Simulation summary

crystal	symmetry	system	functional	net moment [μB/atom]	measured
Eu1 In1 Zn3	I4mm	-	HSE06 hybrid DFT	1.4	-
Cr1 Hf2 N3	Immm	biaxial ε_∥ = -0.75%, (001) plane	OFR2	0.4	-
Ca2 Hf1 Sb4 V1	P2/m	in the Ca2HfZrSb4 lattice	rVV10	0.2	-
L21 NbCo2Al	-	biaxial ε_∥ = -0.8%, (001) plane	HSE06 hybrid DFT	0.5	unstrained NbCo2Al (Fm-3m): saturation moment per atom 0.3375 μB